Cobalt substituting for cadmium (Co_Cd) in Cd2O4Sn [Pbam] (1 out of 8) was studied in r2SCAN, where its lattice parameter a equals 5.537 Å, its cell parameter along the b axis equals 9.875 Å, its lattice parameter c equals 3.185 Å, its average bond length at the dopant site (6 nearest neighbors) equals 2.217 Å and its relative variation of the volume per atom equals -1.930 %.
Sulfur substituting for selenium (S_Se) (3-fold site) in a sheet of As2Se3 (1 out of 27) was studied in r2SCAN, where its lattice parameter a equals 3.768 Å, its geometric thickness (center to center of the outermost atoms) equals 6.525 Å, its average bond length at the dopant site (3 nearest neighbors) equals 2.491 Å and its change in the in-plane area per atom equals -0.325 %.
Hf substituting for Zr in C15 ZrCo2 [Fd-3m] (1 in 8) was studied in r2SCAN, where its lattice parameter a equals 6.833 Å, its average bond length at the dopant site (16 nearest neighbors) equals 2.855 Å and its relative variation of the volume per atom equals -0.265 %.
Au3In8Pd2 [Cmmm] was studied in r2SCAN, where its lattice parameter a equals 9.290 Å, its cell parameter along the b axis equals 13.07 Å, its lattice parameter c equals 4.670 Å, its ρ equals 10.09 g cm⁻³, its mean nearest-neighbour distance equals 2.780 Å and its smallest interatomic separation equals 2.730 Å.
F6KOs [R-3] was studied in r2SCAN, where its lattice parameter a equals 7.394 Å, its lattice parameter c equals 7.324 Å, its ρ equals 4.932 g cm⁻³, its mean nearest-neighbour distance equals 2.016 Å and its smallest interatomic separation equals 1.900 Å. Experimentally, it has a = 7.486 Å (powder XRD).
Within r2SCAN, a tin atom occupying a rhenium lattice site in cubic ReSTe [#216] (1 in 16) is found to have a lattice parameter a of 10.24 Å, an average bond length at the dopant site (3 nearest neighbors) of 2.615 Å and a relative variation of the volume per atom of 3.098 %.
GaInLa2 [P4/mmm] was studied in r2SCAN, where its lattice parameter a equals 3.846 Å and its lattice parameter c equals 7.805 Å.
Within r2SCAN, germanium substituting for aluminum (Ge_Al) (site 2 of 3) in Al6Ga2Sr [P4/mmm] (1 out of 24) is found to have a lattice parameter a of 4.149 Å, a lattice parameter c of 9.800 Å, an average bond length at the dopant site (12 nearest neighbors) of 2.908 Å and a relative variation of the volume per atom of 0.261 %.